First-principles data

| crystal | space group | case | experiment | theory | remark | result |
|---|---|---|---|---|---|---|
| YScO3 | R32 | - | - | r²SCAN | - | lattice constant a 5.582 Å; lattice constant c 14.60 Å |
| Ca3Ga8 | C2/m | Sn substituting for Ga (site 2 of 4), 1 in 24 | - | PBEsol | - | lattice constant a 6.038 Å; lattice constant b 25.46 Å; lattice constant c 4.254 Å; mean distance from the doped site to its 3 nearest neighbours 2.594 Å; change in volume per atom 1.841 % |
| Al4GeO8 | C2/m | - | Al4GeO8 (phase not stated): density 3.63 g/cm³ | PBEsol | - | lattice constant a 11.77 Å; lattice constant b 2.932 Å; lattice constant c 9.190 Å; density 3.914 g/cm³; mean distance to the nearest neighbour 1.808 Å; β of the conventional cell 124.4 ° |
| B2 CoAl | Pm-3m | Mn substituting for Co, 1 in 16 | - | PBE | - | lattice constant a 2.855 Å; mean distance from the doped site to its 8 nearest neighbours 2.461 Å; change in volume per atom 0.376 % |
| Ga₃S₄Sb | I4/mmm | Mn-for-Sb substitution, 1 in 4 | - | PBEsol | - | lattice constant a 5.310 Å; lattice constant c 10.60 Å; mean distance from the doped site to its 6 nearest neighbours 2.501 Å; change in volume per atom -3.175 % |
| Al₂LaO₆Sc | P3̄m1 | - | - | PBE | - | lattice constant a 3.481 Å; lattice constant c 11.54 Å; density 4.577 g/cm³; mean distance to the nearest neighbour 1.947 Å; mean distance from La to its 6 nearest neighbours 2.360 Å |
| Ga₂SeTe | P3m1 | - | - | PBE+D3(BJ) | - | lattice constant a 3.934 Å; lattice constant c 32.57 Å |
| C₅Si₄Sn | P3m1 | - | - | PBE | - | lattice constant a 3.193 Å; lattice constant c 13.15 Å |
| CaHgOS | P6₃mc | under +1.6% of biaxial strain in the (0001) plane (on the ordered crystal's own axes) | - | PBEsol | - | lattice constant a 3.895 Å; lattice constant c 12.00 Å |
| Cl₆CsInLiRb | F4̄3m | Ge-for-In substitution, 1 in 4 | - | PBEsol | - | lattice constant a 10.13 Å; mean distance from the doped site to its 6 nearest neighbours 2.458 Å; change in volume per atom -0.794 % |
| Pb₂SeTe | R3̄m | Li-for-Pb substitution, 1 in 14 | - | PBEsol | - | lattice constant a 4.402 Å; lattice constant c 21.54 Å; mean distance from the doped site to its 6 nearest neighbours 3.017 Å; change in volume per atom -2.217 % |
| cuprostibite (Cu₂Sb) | - | - | a = 4.001, c = 6.104 Å (diffraction), density 8.42 g/cm³ (cuprostibite, calculated from cell, natural mineral, X-ray) | PBEsol | - | lattice constant a 3.960 Å; lattice constant c 6.052 Å; density 8.707 g/cm³; mean distance to the nearest neighbour 2.572 Å; shortest distance between two atoms 2.551 Å |
| PdTe₂ | Pa3̄ | Br-for-Te substitution, 6.25% Br | - | PBE | - | lattice constant a 6.687 Å; mean distance from the doped site to its 4 nearest neighbours 2.932 Å; change in volume per atom -0.117 % |
| cinnabar (HgS) | - | - | a = 4.149, c = 9.495 Å (α, cinnabar) | r²SCAN+D3(BJ) | doubtful | lattice constant a 4.184 Å |
| AlCu₂InO₄ | P3̄m1 | - | - | PBE | - | lattice constant a 3.105 Å; lattice constant c 11.65 Å |
| CdPbTe₂ | R3̄m | Li-for-Pb substitution, 1 in 7 | - | PBE | - | lattice constant a 4.455 Å; lattice constant c 21.77 Å; mean distance from the doped site to its 6 nearest neighbours 3.116 Å; change in volume per atom -2.120 % |
| PtS₂Se₂Sn | Imm2 | - | - | PBE | - | lattice constant a 7.410 Å; lattice constant b 7.622 Å; lattice constant c 10.50 Å |
| TaW2MoP4 | Pmm2 | - | - | PBE | - | lattice constant a 3.258 Å; lattice constant b 6.470 Å; lattice constant c 5.653 Å |
| Cu2FeSnS4 | Fmm2 | Sb substituting for Sn, 1 in 4 | - | PBEsol | - | lattice constant a 7.642 Å; lattice constant b 7.655 Å; lattice constant c 10.52 Å; mean distance from the doped site to its 4 nearest neighbours 2.560 Å; change in volume per atom 0.481 % |
| CdHg₄Te₅ | Cm | - | - | PBEsol | - | lattice constant a 7.978 Å; lattice constant b 4.608 Å; lattice constant c 18.99 Å |
| GeSi | R3̄m | As-for-Si substitution, 1 in 14 | - | LDA | - | lattice constant a 3.904 Å; lattice constant c 19.11 Å; mean distance from the doped site to its 4 nearest neighbours 2.453 Å; change in volume per atom 0.425 % |
| skutterudite CeOs₄P₁₂ | - | Si-for-P substitution, 1 in 24 | - | LDA | - | lattice constant a 8.043 Å; mean distance from the doped site to its 4 nearest neighbours 2.367 Å; change in volume per atom 0.302 % |
| InAl3N4 | P3m1 | Ti substituting for In, 1 in 4 | - | PBEsol | - | lattice constant a 3.189 Å; lattice constant c 10.47 Å; mean distance from the doped site to its 4 nearest neighbours 1.938 Å; change in volume per atom -1.382 % |
| CdHgS₂ | P3m1 | Br-for-S substitution (next to 3 Cd and 1 Hg), 12.5% Br | - | PBEsol | - | lattice constant a 4.237 Å; lattice constant c 6.803 Å; mean distance from the doped site to its 4 nearest neighbours 2.885 Å; change in volume per atom 5.206 % |
| Na2Mn2AsSb | P4mm | Cu substituting for Mn, 25% Cu | - | PBEsol | not the ground state | lattice constant a 4.161 Å; lattice constant c 7.253 Å; mean distance from the doped site to its 8 nearest neighbours 2.758 Å; change in volume per atom 8.360 % |
| fergusonite YNbO4 | C2/c | N substituting for O (4-fold site), 6.25% N | - | r²SCAN | - | lattice constant a 7.060 Å; lattice constant b 11.03 Å; lattice constant c 5.061 Å; mean distance from the doped site to its nearest neighbour 1.971 Å; change in volume per atom 0.640 % |
| CaF2-type CoSi₂ | - | Pd-for-Co substitution, 12.5% Pd | - | PBE | - | lattice constant a 5.419 Å; mean distance from the doped site to its 8 nearest neighbours 2.471 Å; change in volume per atom 2.685 % |
| GePd₂Si | Pmn2₁ | In-for-Ge substitution, 12.5% In | - | r²SCAN | - | lattice constant a 3.440 Å; lattice constant b 5.814 Å; lattice constant c 6.255 Å; mean distance from the doped site to its 8 nearest neighbours 2.765 Å; change in volume per atom 1.099 % |
| HfPtSi | Pnma | Ag substituting for Pt, 12.5% Ag | - | PBEsol | - | lattice constant a 6.527 Å; lattice constant b 3.877 Å; lattice constant c 7.514 Å; mean distance from the doped site to its 12 nearest neighbours 2.830 Å; change in volume per atom 0.614 % |
| ZrHfO4 | P-4m2 | - | - | PBEsol | - | lattice constant a 3.576 Å; lattice constant c 5.172 Å |
| Ni2B | I4/mcm | - | a = 4.98, c = 4.24 Å (CuAl2 type (C16)), density 7.9 g/cm³ (CuAl2 type) | r²SCAN | - | lattice constant a 4.929 Å; lattice constant c 4.214 Å; density 8.318 g/cm³; mean distance to the nearest neighbour 2.111 Å; shortest distance between two atoms 2.107 Å |
| CN₂Ta₃ | Pmm2 | - | - | r²SCAN | - | lattice constant a 2.927 Å; lattice constant b 9.058 Å; lattice constant c 5.281 Å |